Computed values

We ran HSE06+BSE on AlN (Fm-3m) and found that its refractive index at 589 nm with excitons is 2.294. Experiment gives AlN (phase not stated) a refractive index of 2.2 (single crystal, approximate, nearly constant over 400-600 nm). We ran HSE06+BSE on ordered Mg₀.₅Zn₀.₅O (#164) (uniaxial strain ∥ [0001]: +1%, transverse dimensions constant) and found that its refractive index at 589 nm with excitons is 1.965. When mercuric sulfate (HgSO₄) (#31) is calculated with HSE06+BSE, the refractive index at 589 nm with excitons is 1.979. In experiments on it, the refractive index is 1.81 (at 589 nm, middle principal value). We ran G0W0+BSE on ordered Ga₀.₂₅Al₀.₇₅N (#115) ((100) biaxial strain, ε∥ = +2%, ε⊥ = 0) and found that its refractive index at 589 nm with excitons is 2.265. We ran HSE06+BSE on ZnSrOTe (#186) and found that its refractive index at 589 nm with excitons is 2.740. When stishovite (silica) (#136) (-1% [100] uniaxial strain) is calculated with HSE06+BSE, the refractive index at 589 nm with excitons is 1.851. Measurements on unstrained SiO2 (stishovite, P42/mnm) find a refractive index of 1.81 (at 589 nm, mean index). When B1 magnesium oxide (under +1.5% shear between [001] and [110]) is calculated with HSE06+BSE, the refractive index at 589 nm with excitons is 1.853. Experimentally, unstrained MgO (Fm-3m) has a refractive index of 1.74 (at 589 nm). When rhombohedral perovskite AlBiO₃ is calculated with HSE06+BSE, the refractive index at 589 nm with excitons is 2.550. We ran HSE06+BSE on corundum-type gallium oxide ((10-10) plane strained biaxially by -3.6%) and found that its refractive index at 589 nm with excitons is 2.059. Experiment gives Ga2O3 (R-3c) a refractive index of 2.01 (film, 269 nm, at 633 nm, spectroscopic ellipsometry). When ordered RbCl₀.₂₅Br₀.₇₅ (#221) (+2.4% [110] uniaxial strain) is calculated with HSE06+BSE, the refractive index at 589 nm with excitons is 1.757. When ScSbO₄ (#13) is calculated with HSE06+BSE, the refractive index at 589 nm with excitons is 2.134. When pyrite-type SiN₂ is calculated with HSE06+BSE, the refractive index at 589 nm with excitons is 2.346. When hafnium germanate (HfGeO₄) (#141) is calculated with HSE06+BSE, the refractive index at 589 nm with excitons is 2.013. We ran HSE06+BSE on magnesium orthostannate (Mg₂SnO₄) (#164) and found that its refractive index at 589 nm with excitons is 2.020. We ran HSE06+BSE on orthorhombic magnesium silicon nitride (#33) (+1.2% [100] uniaxial strain) and found that its refractive index at 589 nm with excitons is 2.146. When barium metatantalate (BaTa₂O₆) (#123) is calculated with HSE06+BSE, the refractive index at 589 nm with excitons is 2.343.